Calculated properties

Formula & Space group & Method & Result & measured \\
\hline
rhombohedral ordered PbS0.5Se0.5 & R-3m & HSE06 & theoretical smallest valence-to-conduction band gap at the same k-point 0.891 eV & PbS0.5Se0.5 (alloy, Fm-3m): band gap = 0.33 eV (300 K) \\
rhombohedral ordered In0.2Al0.8N & R3m & PBEsol & theoretical band gap 1.32 eV & In0.2Al0.8N (alloy, P63mc): band gap = 4.44 eV (film, in the basal plane, 300 K, spectroscopic ellipsometry) \\